formula; space group; method; incompressibility [GPa]; experiment
KLaF4; I41/amd; r2SCAN; 61; -
tetragonal KBaNiUO6; P4/nmm; r2SCAN; 115; -
tetragonal ZrTaCN; P4/mmm; r2SCAN; 297; -
rock-salt YS; Fm-3m; r²SCAN+rVV10; 103; bulk modulus 93 GPa (powder, high-pressure energy-dispersive XRD)
orthorhombic Sc4As3Se; Cmmm; r2SCAN; 91; -
Lu3Mg2GaGe2O12; P1; r2SCAN; 195; -
Ba5Bi2O9Cl2; P63/mmc; r2SCAN; 49; -
monoclinic Cu2CdSiTeSe3; Cm; r2SCAN; 63; -
tetragonal Ca2Zr10Bi2N5; I-4m2; r2SCAN; 109; -
rhombohedral Zr3Re5Be; R-3; r2SCAN; 236; -
monoclinic CuCdZnTe3; C2/m; r²SCAN+rVV10; 44; -
orthorhombic Sb3AsS6; Pmc21; r²SCAN+rVV10; 28; -
TiTa3Si2; Cmmm; PBEsol; 207; -
tetragonal Fe5SiB2; I4/mcm; r2SCAN; 205; -
monoclinic Mo2S3; P21/m; r2SCAN; 105; -
trigonal PbTiI6; P-31c; r²SCAN+rVV10; 13; -